Relaxed structures from a DFT study of interstitial Ru in PbS (Fm-3m)

They can include metastable forms and reference structures, such as a clean host or a free molecule. Learned potentials proposed many of the starting structures, and made any amorphous part.

A periodic cell (27 Pb, 1 Ru and 27 S atoms, charge +2), relaxed in DD-RSH-CAM:
55
Lattice="8.9129 0 -8.9129 0 8.9129 -8.9129 8.9129 8.9129 0" pbc="T T T"
S 12.171 11.734 -14.987
Pb 14.875 17.783 -14.902
S 8.944 8.921 -14.828
S 14.673 14.575 -14.666
Ru 12.916 13.379 -13.352
S 14.671 12.175 -12.057
S 9.12 5.93 -11.862
Pb 3.004 8.917 -11.91
Pb 8.861 8.897 -11.91
Pb 14.884 8.948 -11.888
S 5.978 9.107 -11.87
S 11.894 9.088 -11.869
Pb 6.09 6.043 -11.836
S 8.859 11.868 -11.824
Pb 11.586 11.725 -11.708
S 12.139 15.033 -11.748
Pb 8.838 5.935 -8.959
S 5.944 11.87 -9.026
S 11.874 11.876 -9.05
Pb 11.892 14.866 -8.956
S 8.922 2.974 -8.887
S 3.004 8.91 -8.903
Pb 5.92 8.916 -8.94
S 8.937 8.912 -8.889
Pb 11.86 8.908 -8.928
S 14.872 8.892 -8.884
Pb 3 11.871 -8.894
Pb 8.857 11.876 -8.905
Pb 14.89 11.863 -8.941
S 8.949 14.848 -8.87
S 5.961 5.903 -8.775
S 11.895 5.942 -8.772
Pb 11.583 6.086 -6.128
S 6.08 2.791 -6.048
Pb 8.898 2.914 -6.003
Pb 5.908 5.896 -5.961
Pb 3.011 8.912 -5.968
Pb 8.855 8.914 -5.968
Pb 6.085 11.766 -6.019
Pb 8.896 14.829 -5.969
Pb 2.966 3.001 -5.916
S 8.862 5.985 -5.927
S 5.961 8.713 -5.903
S 11.875 8.734 -5.934
S 9.103 11.908 -5.902
S 2.915 5.831 -5.85
S 2.939 3.087 -3.052
Pb 0.036 2.988 -2.992
Pb 5.928 2.993 -2.985
Pb 2.971 5.925 -3.032
Pb 8.882 5.985 -2.958
S 8.963 8.921 -2.953
S 6.08 6.127 -2.837
Pb 5.952 5.958 -0.013
Pb 8.906 8.907 -0.022

A periodic cell (27 Pb, 1 Ru and 27 S atoms, charge +1, net moment 1 μB), relaxed in DD-RSH-CAM with forces of up to 0.10 eV/Å left:
55
Lattice="8.9129 0 -8.9129 0 8.9129 -8.9129 8.9129 8.9129 0" pbc="T T T"
S 8.938 8.899 -14.852
S 12.034 11.953 -14.921
Pb 14.829 17.77 -14.853
S 14.574 14.614 -14.598
Ru 12.996 13.412 -13.064
S 14.915 11.987 -12.011
S 9.096 5.927 -11.908
Pb 8.875 8.867 -11.908
S 5.976 9.029 -11.894
S 11.887 9.095 -11.862
Pb 8.934 14.856 -11.886
S 8.951 11.843 -11.835
S 11.931 15.122 -11.849
Pb 6.121 6.007 -11.735
Pb 11.621 11.686 -11.63
S 11.951 5.929 -9.054
S 11.852 11.841 -8.959
S 5.941 11.858 -9.023
S 8.908 2.958 -8.895
Pb 8.884 5.918 -8.915
S 2.988 8.9 -8.91
Pb 5.929 8.899 -8.909
S 8.928 8.89 -8.903
Pb 11.888 8.873 -8.899
S 14.88 8.899 -8.922
Pb 14.896 11.831 -8.928
Pb 3.013 11.885 -8.908
Pb 8.858 11.851 -8.873
S 8.966 14.834 -8.933
Pb 11.862 14.861 -8.947
Pb 8.916 17.802 -8.935
S 5.984 5.908 -8.781
Pb 11.682 6.034 -6.165
S 6.036 2.792 -6.027
Pb 8.911 2.921 -5.989
Pb 0.032 5.934 -5.96
S 8.778 5.912 -5.952
S 2.828 5.999 -6.004
Pb 2.972 8.945 -5.989
Pb 8.88 8.894 -5.952
S 11.907 8.991 -5.96
Pb 6.003 11.811 -5.999
Pb 2.971 2.981 -5.935
Pb 5.924 5.905 -5.941
S 5.961 8.76 -5.946
S 9.04 11.863 -5.929
Pb 2.997 0.05 -3.023
Pb 5.931 2.985 -2.984
S 3.042 3.137 -3.038
Pb 3.004 5.961 -3.02
Pb 5.978 8.939 -2.981
S 8.935 8.902 -2.965
Pb 8.894 11.883 -3.013
S 6.051 6.031 -2.821
Pb 5.945 5.937 -0.04

A periodic cell (27 Pb, 1 Ru and 27 S atoms, net moment 2 μB), relaxed in DD-RSH-CAM:
55
Lattice="8.9129 0 -8.9129 0 8.9129 -8.9129 8.9129 8.9129 0" pbc="T T T"
Pb 8.925 8.828 -17.692
S 14.733 14.904 -14.962
S 8.825 8.895 -14.887
S 11.788 11.863 -14.95
Pb 14.82 11.925 -14.883
Pb 17.808 14.869 -14.872
Pb 8.921 11.88 -14.784
Ru 16.89 12.807 -12.815
S 5.9 8.904 -11.96
S 14.859 11.851 -11.956
S 8.922 5.886 -11.863
Pb 3.096 8.831 -11.865
S 11.828 8.883 -11.935
Pb 6.009 11.883 -11.868
S 11.843 14.851 -11.948
Pb 14.834 14.87 -11.896
Pb 8.96 8.879 -11.832
S 8.96 11.802 -11.833
Pb 11.889 11.86 -11.828
Pb 8.947 14.802 -11.846
S 5.874 5.942 -8.986
S 11.812 5.879 -8.973
S 2.915 8.839 -8.957
S 8.851 8.877 -8.959
S 14.792 8.88 -8.979
S 11.783 11.83 -9.002
S 5.835 11.865 -8.998
Pb 5.942 2.982 -8.88
Pb 2.996 5.938 -8.882
Pb 8.895 5.914 -8.87
Pb 14.828 5.954 -8.918
Pb 5.97 8.896 -8.872
Pb 11.906 8.88 -8.883
Pb 8.962 11.86 -8.903
S 8.836 14.846 -8.945
Pb 3.056 11.854 -8.822
S 8.709 2.974 -8.671
S 5.852 2.976 -6.02
S 2.887 5.939 -5.998
Pb 11.87 5.953 -5.963
S 5.867 8.899 -6.006
S 11.807 8.877 -5.993
Pb 5.93 0.026 -5.947
Pb 2.996 2.982 -5.934
Pb 5.949 5.941 -5.929
S 8.828 5.952 -5.949
Pb 3.005 8.896 -5.909
Pb 8.915 8.899 -5.885
S 8.827 11.842 -5.933
S 3.212 2.982 -3.165
Pb 3.007 5.913 -2.983
S 5.923 5.959 -3.045
S 8.835 8.724 -3.035
Pb 5.992 8.903 -2.962
Pb 0.606 2.449 -2.364

A periodic cell (27 Pb, 1 Ru and 27 S atoms, charge +2, net moment 2 μB), relaxed in DD-RSH-CAM:
55
Lattice="8.9129 0 -8.9129 0 8.9129 -8.9129 8.9129 8.9129 0" pbc="T T T"
S 11.92 12.051 -14.93
S 8.938 8.923 -14.835
S 14.577 14.494 -14.569
Ru 13.128 13.088 -13.122
S 9.033 5.936 -11.885
Pb 8.877 8.872 -11.909
S 5.977 9.069 -11.863
S 14.932 12.064 -11.892
Pb 8.944 14.882 -11.878
S 11.978 14.938 -11.94
Pb 6.127 6.123 -11.768
S 11.884 8.998 -11.841
S 8.991 11.849 -11.827
Pb 11.607 11.609 -11.609
S 11.924 5.938 -9.01
S 5.954 11.892 -8.959
S 11.856 11.853 -8.983
Pb 11.858 14.879 -8.972
S 8.916 2.982 -8.89
Pb 8.892 5.928 -8.91
S 3.002 8.91 -8.909
Pb 5.919 8.898 -8.925
S 8.934 8.908 -8.887
Pb 11.855 8.865 -8.91
S 14.885 8.93 -8.898
Pb 8.871 11.864 -8.885
Pb 14.879 11.859 -8.919
S 8.958 14.854 -8.927
S 5.971 5.938 -8.819
Pb 11.752 6.101 -6.143
Pb 6.084 11.705 -6.114
S 5.972 2.801 -5.956
Pb 8.902 2.943 -5.984
Pb 5.957 5.926 -5.978
Pb 0.03 5.955 -5.977
S 2.844 6.039 -5.987
Pb 2.93 8.923 -6.011
Pb 8.875 8.881 -5.965
Pb 14.834 8.917 -5.967
Pb 2.963 2.978 -5.935
S 8.823 5.931 -5.935
S 5.961 8.75 -5.922
S 11.906 9.051 -5.945
S 8.969 11.889 -5.934
Pb 5.917 2.985 -2.993
S 3.05 3.072 -3.045
Pb 2.988 5.942 -3.012
Pb 5.97 8.927 -2.972
S 8.946 8.906 -2.954
Pb 11.896 8.899 -3.033
Pb 8.92 11.906 -3.015
S 6.014 6.054 -2.836
Pb 2.988 2.992 -0.034
Pb 5.952 5.962 -0.043
Pb 8.901 8.917 -0.03

A periodic cell (27 Pb, 1 Ru and 27 S atoms), relaxed in DD-RSH-CAM:
55
Lattice="8.9129 0 -8.9129 0 8.9129 -8.9129 8.9129 8.9129 0" pbc="T T T"
Pb 8.906 8.85 -17.732
S 8.791 8.737 -14.878
S 11.725 11.86 -14.947
S 14.682 14.923 -14.945
Pb 8.899 11.838 -14.797
Pb 14.84 11.963 -14.82
Ru 17.11 12.891 -13.158
S 15.233 12.066 -11.99
Pb 5.989 5.925 -11.898
S 11.814 8.902 -11.93
S 5.896 9.018 -11.939
S 9.114 11.746 -11.865
Pb 6.036 11.903 -11.861
Pb 8.942 14.769 -11.862
S 11.799 14.872 -11.94
Pb 3.103 8.845 -11.847
Pb 8.951 8.838 -11.816
Pb 11.886 11.848 -11.83
S 8.824 5.774 -11.706
S 11.811 5.895 -8.979
S 2.889 8.857 -8.961
S 8.834 8.896 -8.958
S 14.774 8.899 -8.966
S 11.755 11.847 -8.995
S 5.818 11.884 -9.004
Pb 5.945 3.004 -8.894
Pb 3.01 5.938 -8.894
Pb 8.875 5.881 -8.873
S 5.862 5.974 -8.916
Pb 14.782 5.968 -8.91
Pb 5.966 8.916 -8.854
Pb 11.896 8.902 -8.872
Pb 8.923 11.842 -8.897
Pb 3.037 11.868 -8.836
S 8.82 14.842 -8.814
S 8.698 2.974 -8.729
S 5.804 2.974 -6.056
S 2.863 5.945 -6.011
Pb 0.032 6.015 -6.045
S 5.845 8.896 -5.977
S 11.778 8.878 -5.981
S 8.818 11.536 -5.995
Pb 2.986 2.996 -5.935
Pb 5.918 5.93 -5.911
Pb 11.862 5.946 -5.939
Pb 8.908 8.764 -5.874
Pb 3.025 8.925 -5.906
Pb 14.806 8.94 -5.937
S 8.778 5.74 -5.816
S 3.282 3.045 -3.146
Pb 3.012 5.944 -2.97
S 5.864 6.092 -2.998
S 8.809 8.695 -3.021
Pb 5.995 8.942 -2.953
Pb 0.579 2.522 -2.5

A periodic cell (27 Pb, 1 Ru and 27 S atoms, charge +1, net moment 3 μB), relaxed in DD-RSH-CAM:
55
Lattice="8.9129 0 -8.9129 0 8.9129 -8.9129 8.9129 8.9129 0" pbc="T T T"
S 11.911 11.886 -14.898
Pb 17.776 14.853 -14.901
S 8.949 8.932 -14.813
S 14.872 14.772 -14.786
Ru 13.274 13.265 -13.252
Pb 8.885 8.903 -11.922
Pb 17.778 11.883 -11.923
S 8.956 5.936 -11.845
Pb 6.112 6.132 -11.779
S 11.893 8.9 -11.822
S 5.977 8.969 -11.846
S 8.92 11.857 -11.821
S 14.913 11.912 -11.842
S 11.904 14.913 -11.844
Pb 11.653 11.656 -11.687
Pb 14.834 11.876 -8.966
Pb 11.848 14.854 -8.98
S 8.931 2.984 -8.861
Pb 11.856 2.97 -8.922
Pb 8.883 5.932 -8.93
S 11.923 5.943 -8.911
S 5.988 5.967 -8.872
S 3.008 8.906 -8.87
Pb 5.898 8.912 -8.944
S 8.95 8.923 -8.869
Pb 11.839 8.89 -8.935
S 14.897 8.929 -8.883
S 5.971 11.899 -8.915
Pb 8.885 11.87 -8.939
S 11.895 11.866 -8.914
S 8.945 14.862 -8.888
Pb 11.74 6.077 -6.128
Pb 6.079 11.754 -6.146
Pb 8.911 2.958 -5.983
Pb 5.892 5.926 -5.962
Pb 2.937 8.928 -5.995
Pb 8.879 8.899 -5.981
Pb 14.829 8.903 -5.994
S 5.965 2.922 -5.914
Pb 2.968 2.988 -5.929
S 3.008 5.947 -5.899
S 8.926 5.968 -5.916
S 5.991 8.853 -5.924
S 11.918 8.939 -5.91
S 8.95 11.9 -5.903
S 3.023 3.001 -3.002
Pb 5.881 3.005 -3.046
Pb 2.984 5.908 -3.043
Pb 8.911 5.951 -2.996
Pb 5.927 8.931 -3.007
Pb 11.852 8.896 -3.021
S 5.955 5.976 -2.941
S 8.93 8.894 -2.929
Pb 5.928 5.957 -0.036
Pb 8.879 8.909 -0.035

A periodic cell (27 Pb, 1 Ru and 27 S atoms, charge +3, net moment 3 μB), relaxed in DD-RSH-CAM:
55
Lattice="8.9129 0 -8.9129 0 8.9129 -8.9129 8.9129 8.9129 0" pbc="T T T"
Pb 14.873 14.889 -17.801
S 11.812 12.219 -14.929
Pb 17.798 14.889 -14.879
S 8.898 8.927 -14.845
Pb 14.829 17.804 -14.846
S 14.666 14.682 -14.664
Ru 13.369 12.868 -13.366
S 12.078 14.69 -12.065
S 9.025 5.926 -11.892
Pb 11.883 5.948 -11.887
S 11.883 8.839 -11.869
Pb 8.901 8.853 -11.889
S 5.956 9.122 -11.869
Pb 5.948 11.891 -11.879
S 8.961 11.874 -11.875
Pb 8.939 14.892 -11.865
Pb 11.894 17.804 -11.91
Pb 6.068 6.189 -11.76
S 14.932 12.216 -11.806
Pb 11.635 11.574 -11.636
S 11.904 5.918 -9.015
S 11.882 11.867 -8.957
Pb 5.951 2.974 -8.855
S 8.917 2.983 -8.91
Pb 8.91 5.944 -8.916
Pb 11.87 8.848 -8.919
S 2.983 8.924 -8.931
Pb 5.937 8.853 -8.925
S 8.919 8.922 -8.907
S 14.857 8.931 -8.882
S 5.95 11.873 -8.868
Pb 8.91 11.875 -8.916
S 8.919 14.845 -8.909
Pb 11.862 14.888 -8.943
S 5.935 5.924 -8.806
Pb 6.192 11.574 -6.19
Pb 11.754 6.183 -6.071
Pb 8.847 2.974 -5.958
S 2.87 6.079 -6.038
Pb 8.907 8.848 -5.956
Pb 2.913 8.881 -6.002
Pb 11.87 11.888 -5.955
S 5.888 2.931 -5.888
Pb 5.938 5.947 -5.945
S 8.806 5.92 -5.924
S 5.96 8.835 -5.942
S 11.884 9.121 -5.945
S 8.874 11.871 -5.946
S 3.027 2.936 -3.026
Pb 0.059 2.977 -2.964
S 8.943 8.932 -2.97
S 6.048 6.077 -2.868
Pb 5.981 8.882 -2.933
Pb 2.955 2.972 -0.067
Pb 8.905 8.903 -0.008

A periodic cell (27 Pb and 27 S atoms), relaxed in DD-RSH-CAM:
54
Lattice="8.9129 0 -8.9129 0 8.9129 -8.9129 8.9129 8.9129 0" pbc="T T T"
Pb 11.837 8.909 -14.895
Pb 14.814 11.881 -14.889
S 8.946 8.929 -14.819
S 11.905 11.892 -14.834
S 14.877 14.842 -14.821
Pb 11.845 5.94 -11.917
Pb 8.864 8.91 -11.925
Pb 11.84 11.877 -11.909
S 14.874 11.903 -11.858
Pb 17.786 11.882 -11.917
S 11.904 14.86 -11.854
Pb 14.812 14.85 -11.921
S 8.926 5.935 -11.849
S 5.966 8.922 -11.847
S 11.91 8.927 -11.848
S 8.942 11.884 -11.848
Pb 5.894 8.907 -8.956
Pb 11.835 8.912 -8.957
Pb 17.775 8.907 -8.954
S 8.936 2.981 -8.877
Pb 11.84 2.968 -8.937
Pb 8.869 5.937 -8.948
S 11.912 5.942 -8.878
Pb 14.81 5.936 -8.946
S 5.968 5.952 -8.887
S 3.003 8.918 -8.875
S 8.943 8.922 -8.873
S 14.892 8.927 -8.878
S 5.961 11.896 -8.878
Pb 8.875 11.879 -8.947
S 11.915 11.892 -8.897
Pb 14.815 11.879 -8.944
Pb 11.838 14.849 -8.947
S 8.943 14.868 -8.878
Pb 8.877 2.965 -5.98
Pb 5.901 5.94 -5.975
Pb 11.838 5.937 -5.98
Pb 8.863 8.907 -5.984
Pb 14.805 8.913 -5.98
Pb 11.845 11.879 -5.968
Pb 8.871 14.848 -5.977
S 5.961 2.966 -5.916
S 2.995 5.945 -5.913
S 8.94 5.956 -5.906
S 5.972 8.907 -5.909
S 11.914 8.917 -5.902
S 8.928 11.901 -5.897
S 2.99 2.983 -2.951
Pb 5.902 2.962 -3.001
Pb 8.874 5.939 -3.006
Pb 5.893 8.906 -3.015
Pb 11.84 8.908 -3.014
S 5.962 5.953 -2.941
S 8.94 8.912 -2.929

A periodic cell (27 Pb, 1 Ru and 27 S atoms, charge +2, net moment 2 μB), relaxed in HSE06 with forces of up to 0.12 eV/Å left:
55
Lattice="8.9129 0 -8.9129 0 8.9129 -8.9129 8.9129 8.9129 0" pbc="T T T"
S 11.913 12.068 -14.922
S 8.94 8.928 -14.832
S 14.576 14.49 -14.569
Ru 13.111 13.058 -13.104
S 11.995 14.917 -11.958
S 9.045 5.932 -11.887
Pb 8.872 8.868 -11.909
S 5.968 9.08 -11.864
S 14.924 12.081 -11.889
Pb 8.944 14.882 -11.881
Pb 6.127 6.122 -11.787
S 11.879 8.98 -11.833
S 8.992 11.84 -11.823
Pb 11.598 11.586 -11.601
S 11.925 5.936 -9.022
S 11.855 11.848 -8.985
S 5.949 11.897 -8.966
Pb 11.861 14.878 -8.975
S 8.911 2.983 -8.884
Pb 8.89 5.928 -8.909
S 3.003 8.905 -8.905
Pb 5.918 8.897 -8.928
S 8.938 8.914 -8.889
Pb 11.854 8.862 -8.905
S 14.883 8.935 -8.9
Pb 8.87 11.868 -8.885
Pb 14.876 11.865 -8.926
S 8.965 14.855 -8.932
S 5.972 5.941 -8.815
Pb 11.771 6.101 -6.144
Pb 6.093 11.721 -6.12
S 5.975 2.79 -5.959
Pb 8.91 2.949 -5.981
Pb 5.957 5.93 -5.976
Pb 0.027 5.959 -5.981
S 2.83 6.054 -5.999
Pb 2.928 8.921 -6.011
Pb 8.877 8.878 -5.968
Pb 14.835 8.922 -5.971
Pb 2.974 2.982 -5.924
S 8.819 5.934 -5.936
S 5.959 8.746 -5.917
S 11.91 9.063 -5.933
S 8.975 11.894 -5.927
Pb 5.907 2.989 -3.005
S 3.047 3.06 -3.041
Pb 2.996 5.929 -3.023
Pb 5.97 8.924 -2.972
S 8.944 8.9 -2.956
Pb 11.893 8.892 -3.031
Pb 8.911 11.911 -3.018
S 6.027 6.07 -2.824
Pb 2.991 2.997 -0.025
Pb 5.954 5.966 -0.038
Pb 8.901 8.92 -0.032

A periodic cell (27 Pb, 1 Ru and 27 S atoms, charge +1, net moment 3 μB), relaxed in HSE06:
55
Lattice="8.9129 0 -8.9129 0 8.9129 -8.9129 8.9129 8.9129 0" pbc="T T T"
S 11.926 11.901 -14.876
Pb 17.769 14.849 -14.898
S 8.949 8.93 -14.816
S 14.851 14.776 -14.773
Ru 13.272 13.274 -13.256
Pb 8.88 8.908 -11.928
S 14.893 11.931 -11.87
Pb 17.779 11.884 -11.921
S 11.926 14.889 -11.866
S 8.964 5.942 -11.847
Pb 6.109 6.131 -11.762
S 11.906 8.89 -11.834
S 5.982 8.968 -11.843
S 8.909 11.867 -11.834
Pb 11.66 11.663 -11.695
Pb 14.83 11.876 -8.965
Pb 11.849 14.851 -8.975
S 8.937 2.984 -8.865
Pb 11.855 2.971 -8.919
Pb 8.888 5.934 -8.932
S 11.922 5.949 -8.921
S 5.985 5.957 -8.864
S 3.013 8.911 -8.877
Pb 5.899 8.912 -8.943
S 8.952 8.922 -8.87
Pb 11.842 8.89 -8.937
S 14.899 8.925 -8.883
S 5.977 11.891 -8.922
Pb 8.879 11.875 -8.938
S 11.91 11.876 -8.9
S 8.948 14.865 -8.887
Pb 11.733 6.078 -6.123
Pb 6.079 11.744 -6.137
Pb 8.908 2.958 -5.98
Pb 5.887 5.923 -5.954
Pb 2.933 8.923 -5.994
Pb 8.877 8.897 -5.984
Pb 14.826 8.902 -5.993
S 5.962 2.929 -5.919
Pb 2.972 2.99 -5.931
S 2.998 5.945 -5.913
S 8.919 5.962 -5.912
S 5.988 8.859 -5.917
S 11.918 8.938 -5.915
S 8.954 11.895 -5.909
S 3.013 2.992 -2.991
Pb 5.88 3.002 -3.041
Pb 2.985 5.909 -3.041
Pb 8.912 5.95 -2.996
Pb 5.924 8.929 -3.006
Pb 11.849 8.894 -3.02
S 5.964 5.973 -2.932
S 8.939 8.898 -2.93
Pb 5.928 5.954 -0.026
Pb 8.879 8.91 -0.038

A periodic cell (27 Pb, 1 Ru and 27 S atoms, net moment 2 μB), relaxed in HSE06:
55
Lattice="8.9129 0 -8.9129 0 8.9129 -8.9129 8.9129 8.9129 0" pbc="T T T"
Pb 14.864 11.912 -14.855
S 14.954 14.926 -14.856
S 8.975 8.952 -14.775
S 11.908 11.874 -14.788
Ru 12.804 12.789 -12.787
Pb 5.976 5.975 -11.923
S 12.068 8.611 -11.912
Pb 8.825 8.852 -11.887
S 6.035 8.98 -11.853
S 8.675 12.086 -11.902
S 9 6.055 -11.838
S 14.812 11.927 -11.849
S 11.955 14.784 -11.841
Pb 11.303 11.279 -11.303
Pb 5.937 2.981 -8.903
S 8.97 3.004 -8.884
Pb 2.971 5.935 -8.905
Pb 8.89 5.93 -8.911
S 6.006 5.995 -8.883
S 11.946 6.013 -8.909
Pb 5.916 8.891 -8.909
Pb 17.816 8.921 -8.92
S 3.024 8.971 -8.881
S 14.902 8.958 -8.87
Pb 2.964 11.85 -8.909
S 6.008 11.944 -8.914
S 8.963 14.887 -8.861
Pb 11.867 8.809 -8.842
S 8.952 8.923 -8.837
Pb 8.813 11.879 -8.819
S 11.997 12.026 -8.678
Pb 5.932 5.934 -5.963
Pb 0.011 5.974 -5.98
Pb 11.888 5.955 -5.978
Pb 8.884 8.896 -5.953
Pb 14.871 8.925 -5.984
Pb 2.965 2.95 -5.891
S 5.995 3.015 -5.943
Pb 8.899 2.985 -5.921
S 3.044 5.956 -5.932
S 8.981 5.991 -5.907
Pb 2.98 8.86 -5.915
S 6.007 8.948 -5.92
S 11.956 8.937 -5.938
S 8.981 11.936 -5.941
Pb 5.899 2.97 -2.976
Pb 2.968 5.866 -2.993
S 6.028 6.007 -2.95
Pb 8.89 5.956 -2.992
Pb 5.927 8.875 -3.006
Pb 11.834 8.892 -2.963
Pb 8.928 11.863 -2.977
S 2.889 2.844 -2.854
S 8.987 9.009 -2.914
Pb 5.957 5.971 -0.032

A periodic cell (27 Pb, 1 Ru and 27 S atoms, charge +3, atomic moments summing to 0.8 μB), relaxed in r2SCAN+rVV10:
55
Lattice="8.9129 0 -8.9129 0 8.9129 -8.9129 8.9129 8.9129 0" pbc="T T T"
Pb 14.88 14.883 -17.819
Pb 8.904 11.829 -14.897
S 12.168 11.773 -14.948
Pb 14.895 17.771 -14.887
S 8.943 8.906 -14.836
S 14.604 14.535 -14.628
Ru 12.893 13.371 -13.354
S 14.608 12.217 -12.113
S 9.09 5.946 -11.861
Pb 8.877 8.909 -11.879
S 11.903 9.03 -11.869
Pb 14.907 8.967 -11.862
S 5.966 9.112 -11.889
S 8.858 11.895 -11.857
Pb 6.156 6.12 -11.77
S 12.113 14.974 -11.8
Pb 11.58 11.684 -11.677
S 5.934 11.891 -9.027
S 11.871 11.875 -9.018
S 8.92 2.981 -8.904
Pb 8.852 5.947 -8.935
Pb 0.024 8.912 -8.917
S 2.995 8.917 -8.911
Pb 5.93 8.914 -8.915
S 8.921 8.913 -8.906
Pb 11.879 8.904 -8.922
S 14.851 8.905 -8.898
Pb 14.894 11.84 -8.922
Pb 8.868 11.873 -8.902
S 8.95 14.847 -8.883
Pb 11.878 14.856 -8.932
S 5.955 5.911 -8.804
S 11.904 5.954 -8.826
Pb 11.583 6.123 -6.169
S 6.071 2.774 -6.062
Pb 6.148 11.701 -6.082
Pb 5.927 5.904 -5.965
S 11.878 8.789 -5.956
Pb 8.908 14.848 -5.96
Pb 2.959 2.994 -5.934
S 2.879 5.864 -5.873
S 8.845 5.951 -5.914
S 5.945 8.706 -5.915
Pb 3.001 8.882 -5.948
Pb 8.875 8.908 -5.948
S 9.088 11.891 -5.919
Pb 3.001 0.027 -2.989
Pb 0.042 2.978 -2.966
Pb 5.932 3.003 -2.971
S 2.911 3.057 -3.045
Pb 2.98 5.944 -3.015
S 8.964 8.935 -2.974
Pb 8.892 5.998 -2.94
S 6.05 6.151 -2.834
Pb 2.984 2.971 -0.011
